Formula; Space group; Theory; Remark; Result; lab value
Gd12Ga6Al10Hf3O48; R-3; r²SCAN; the magnetic order is undecided; "largest atomic magnetic moment 6.87 μ_B; magnetization 0.00 T; E(lowest non-FM order) − E(FM) -1 meV per magnetic atom"; -
monoclinic Co3 Ir1; P21/m, no. 11; r²SCAN; -; "largest atomic magnetic moment 2.01 μ_B; magnetization 1.50 T; Fermi-level spin polarization magnitude 40 %; E(lowest non-FM order) − E(FM) 37 meV per magnetic atom"; -
tetragonal Ni1 Pd3; P4/nmm, no. 129; r²SCAN; -; "largest atomic magnetic moment 0.91 μ_B; magnetization 0.38 T; Fermi-level spin polarization magnitude 65 %; E(lowest non-FM order) − E(FM) 23.9 meV per magnetic atom"; -
monoclinic copper(II) chromate; P21, no. 4; r2SCAN+U+rVV10; -; "largest atomic magnetic moment 0.69 μ_B; magnetization 0.00 T; E(lowest non-FM order) − E(FM) -25.3 meV per magnetic atom"; -
tetragonal Hg4 Sc2 Zn1; P4/mmm, no. 123; PBEsol; the magnetic order is undecided; "largest atomic magnetic moment 0.22 μ_B; magnetization 0.05 T; Fermi-level spin polarization magnitude 23 %; E(lowest non-FM order) − E(FM) 0.0 meV per magnetic atom"; -
tetragonal Fe2 Mn6 V7; I4/mmm, no. 139; r²SCAN; -; "largest atomic magnetic moment 2.65 μ_B; magnetization 0.27 T; Fermi-level spin polarization magnitude 2 %"; -
monoclinic Ag1 Ca1 Mo2 O8; P21, no. 4; r2SCAN+U; -; "largest atomic magnetic moment 0.43 μ_B; magnetization 0.00 T; E(lowest non-FM order) − E(FM) -5 meV per magnetic atom"; -
MgMn6Ge6; Cmmm; r²SCAN; the magnetic order is undecided; "largest atomic magnetic moment 3.21 μ_B; magnetization 0.00 T; Fermi-level spin polarization magnitude 0.00 %; E(lowest non-FM order) − E(FM) -1 meV per magnetic atom"; MgMn6Ge6 (P6/mmm): ordered moment = 2.02 μB (for Mn, 1.4 K, neutron powder diffraction), saturation moment per atom = 0.9385 μB (polycrystal, in a saturating field, 5 K, magnetisation at 9 T)
tetragonal Pd25 Te8 V5; I4/m, no. 87; PBEsol; -; "largest atomic magnetic moment 0.71 μ_B; magnetization 0.00 T; Fermi-level spin polarization magnitude 0.00 %; E(lowest non-FM order) − E(FM) -8 meV per magnetic atom"; -
triclinic As8 Bi23 Mo1 Te24; P1, no. 1; r2SCAN+rVV10; the magnetic order is undecided; "largest atomic magnetic moment 2.01 μ_B; magnetization 0.02 T; Fermi-level spin polarization magnitude 48 %; E(lowest non-FM order) − E(FM) 2 meV per magnetic atom"; -
orthorhombic Al1 Mn2 O6; Pbcn, no. 60; r²SCAN; -; "largest atomic magnetic moment 2.41 μ_B; magnetization 0.72 T; Fermi-level spin polarization magnitude 100 %; E(lowest non-FM order) − E(FM) 11 meV per magnetic atom"; -
orthorhombic Cs2 O10 Ti5; Cmcm, no. 63; r²SCAN; the magnetic order is undecided; "largest atomic magnetic moment 0.36 μ_B; magnetization 0.08 T; Fermi-level spin polarization magnitude 100 %; E(lowest non-FM order) − E(FM) 0.0 meV per magnetic atom"; -